Calculated properties

When cubic TiNbCu4 (F-43m, #216) (under biaxial strain of +3% in the (001) plane) is calculated with MS2, the electronic DOS in a window of about ±0.2 eV centered on the Fermi energy is 1.606 states/eV per atom.
We ran DFT (PBE) on orthorhombic TaWMo2P4 (Pmm2, #25) and found that its electronic DOS in a window of about ±0.2 eV centered on the Fermi energy is 0.381 states/eV per atom, its G_VRH is 134.6 GPa, its E_VRH is 335.2 GPa, its Poisson's ratio (Voigt–Reuss–Hill average) is 0.245, its longitudinal wave velocity of the polycrystalline aggregate is 6.486 km/s and its S-wave velocity of the polycrystalline material is 3.770 km/s.
When orthorhombic TaWCr2P4 (Amm2, #38) is calculated with SCAN, the electronic DOS in a window of about ±0.2 eV centered on the Fermi energy is 0.378 states/eV per atom.
We ran DFT-LDA on CsCl-type LaZn (Pm-3m) (-2% biaxial strain in the (111) plane) and found that its electronic DOS in a window of about ±0.2 eV centered on the Fermi energy is 0.934 states/eV per atom, its mean magnitude of the group velocity on the Fermi surface is 4.821 10⁵ m/s, its ΔE vs. the undeformed cell is 7.544 meV/atom and its average of the two in-plane principal stresses (tension taken as positive) is -2.501 GPa.
We ran DFT (PBEsol) on tetragonal ZrCd2 (I4/mmm, #139) (under biaxial strain of +1.5% in the (001) plane) and found that its electronic DOS in a window of about ±0.2 eV centered on the Fermi energy is 0.662 states/eV per atom, its mean magnitude of the group velocity on the Fermi surface is 5.194 10⁵ m/s, its ΔE vs. the undeformed cell is 2.426 meV/atom and its average of the two in-plane principal stresses (tension taken as positive) is 1.486 GPa.
When Ag (R-3m) is calculated with WC, the electronic DOS in a window of about ±0.2 eV centered on the Fermi energy is 0.278 states/eV per atom and the mean magnitude of the group velocity on the Fermi surface is 12.92 10⁵ m/s.
When monoclinic CoPt2RuSi4 (Pm, #6) is calculated with LDA (VWN), the electronic DOS in a window of about ±0.2 eV centered on the Fermi energy is 0.298 states/eV per atom and the maximum local spin moment is 0.000 μB.
We ran DFT (PBEsol) on trigonal Hf2NbN3 (P-3m1, #164) (uniaxially strained by +4.5% along [0001], zero transverse strain) and found that its electronic DOS in a window of about ±0.2 eV centered on the Fermi energy is 0.340 states/eV per atom and its uniaxial stress (+ tensile, − compressive) is 19.01 GPa.
We ran vdW-DF-cx on rhombohedral Co3Au3Sn2 (R-3m, #166) and found that its electronic DOS in a window of about ±0.2 eV centered on the Fermi energy is 0.938 states/eV per atom, its spin polarization near EF is -55.26 % and its maximum local spin moment is 1.618 μB.
When tetragonal BaYMn2O5 (P4/mmm, #123) ([001] axis strained uniaxially by -1.2%) is calculated with DFT (PBEsol) (remark: not the ground state), the electronic DOS in a window of about ±0.2 eV centered on the Fermi energy is 0.301 states/eV per atom, the spin polarization near EF is -1.63 %, the maximum local spin moment is 3.350 μB, the ΔE vs. the undeformed cell is 0.134 meV/atom and the uniaxial stress (+ tensile, − compressive) is -0.378 GPa. As measured, unstrained BaYMn2O5 (P4/nmm) has an ordered moment of 2.91 μB (for Mn, powder neutron diffraction).
We ran DFT (PBEsol) on an atomically thin sheet of ZrPtSe3Te (both in-plane lattice constants changed by -1%) and found that its electronic DOS in a window of about ±0.2 eV centered on the Fermi energy is 0.275 states/eV per atom, its ΔE vs. the undeformed cell is 2.052 meV/atom and its mean in-plane stress (σxx + σyy)/2 (negative in compression) is -0.738 N/m.
When orthorhombic Fe3Ag3Ga2 (Pmmm, #47) is calculated with r2SCAN meta-GGA, the electronic DOS in a window of about ±0.2 eV centered on the Fermi energy is 0.668 states/eV per atom, the spin polarization near EF is -53.43 % and the maximum local spin moment is 2.950 μB.
We ran LAK on hexagonal Ag3Cu3Sn2 (P-6m2, #187) ([1-100] axis strained uniaxially by +2.4%) and found that its electronic DOS in a window of about ±0.2 eV centered on the Fermi energy is 0.248 states/eV per atom.
When Ta2VC3 (Immm) (-2.4% biaxial strain in the (100) plane) is calculated with rVV10, the electronic DOS in a window of about ±0.2 eV centered on the Fermi energy is 0.425 states/eV per atom.
When β-Zr is calculated with PBEsol+SOC, the electronic DOS in a window of about ±0.2 eV centered on the Fermi energy is 1.666 states/eV per atom and the mean magnitude of the group velocity on the Fermi surface is 4.264 10⁵ m/s.
We ran vdW-DF-cx on tetragonal La2CuAl (P4/mmm, #123) (uniaxially strained by -1.5% along [001], zero transverse strain) and found that its electronic DOS in a window of about ±0.2 eV centered on the Fermi energy is 0.873 states/eV per atom, its mean magnitude of the group velocity on the Fermi surface is 3.251 10⁵ m/s, its ΔE vs. the undeformed cell is 1.455 meV/atom and its uniaxial stress (+ tensile, − compressive) is -1.320 GPa.